With BEEF-vdW, we obtain for neutral H in an interstitial position (H_i) in orthorhombic ordered AlAs0.75Sb0.25 in I2_12_12_1, No. 24 (32 atoms per supercell) (remark: doubtful) a theoretical widest gap near the Fermi level of 0.559 eV.
With HSEsol, we obtain for As incorporated on the Te sublattice (As_Te) (next to 2 Ba and 2 La) in orthorhombic La2BaTe4 in Cmcm, No. 63 (1 out of 16) a theoretical widest gap near the Fermi level of 0.720 eV, a theoretical gap between filled and empty levels of 0.720 eV, a net spin moment of the cell of 1 μB and a largest spin moment on one atom of 0.560 μB.
With HSE06 hybrid DFT, we obtain for Bi substituting for V in α-V2O5 in Pmmn (1 in 8) (remark: doubtful: it relaxed to a cell whose proportions differ from the given one's by over 8%) a theoretical widest gap near the Fermi level of 2.935 eV and a theoretical gap between filled and empty levels of 2.935 eV. Experimentally, undoped V2O5 (orthorhombic Pmmn) has an optical gap of 2.11 eV (powder, 300 K, UV-vis diffuse reflectance).
Calculations on Hf incorporated on the Ta sublattice (Hf_Ta) in monoclinic NbTaK2O6 in Cm, No. 8 (1 out of 4) with HSE06 hybrid DFT yield a theoretical widest gap near the Fermi level of 3.298 eV, a theoretical gap between filled and empty levels of 0.000 eV and a largest spin moment on one atom of 0.070 μB. Measurements on undoped KTa0.5Nb0.5O3 (alloy) find a band gap of 3.6 eV.
Calculations on I incorporated on the Cl sublattice (I_Cl) (site 1 of 2) in rhombohedral SnPbAg2Cl6 in R3, No. 146 (1 out of 24) with HSE06 hybrid DFT yield a theoretical widest gap near the Fermi level of 3.648 eV and a theoretical gap between filled and empty levels of 3.648 eV.
With HSE06 hybrid DFT, we obtain for Bi incorporated on the Te sublattice (Bi_Te) (site 5 of 7) in rhombohedral Zn2Cd5Te7 in R3m, No. 160 (1 out of 21) (remark: doubtful: the k-mesh, or the interpolation on it, may be too coarse) a theoretical widest gap near the Fermi level of 0.966 eV, a net spin moment of the cell of 0.000 μB and a largest spin moment on one atom of 0.000 μB.
Calculations on K2NiF4-type ZrBa2O4 with HSEsol yield a theoretical widest gap near the Fermi level of 4.549 eV and a theoretical gap between filled and empty levels of 4.549 eV.
With CAM-B3LYP, we obtain for a neutral missing N atom (V_N) (site 2 of 8) in monoclinic Al4GaB3N8 in Cm, No. 8 (32 atoms per supercell) (remark: doubtful) a theoretical widest gap near the Fermi level of 3.521 eV.
With DFT-LDA, we obtain for MgScInS4 in Imma a theoretical widest gap near the Fermi level of 0.530 eV and a theoretical gap between filled and empty levels of 0.530 eV.
Calculations on monoclinic CuSi2P3 in Cc, No. 9 with HSE06 hybrid DFT yield a theoretical widest gap near the Fermi level of 0.978 eV and a theoretical gap between filled and empty levels of 0.978 eV.
Calculations on Br incorporated on the Cl sublattice (Br_Cl) in monoclinic BaH2O7Cl2 in C2/c, No. 15 (1 out of 4) with PBEsol+D3(BJ) yield a theoretical widest gap near the Fermi level of 4.660 eV and a theoretical gap between filled and empty levels of 4.660 eV.
With GGA-PBEsol, we obtain for Rh substituting for Hf in monoclinic HfO2 in P21/c (1 in 8) (remark: doubtful) a theoretical widest gap near the Fermi level of 1.694 eV. Experiment gives undoped HfO2 (P21/c) a band gap of 5.9 eV.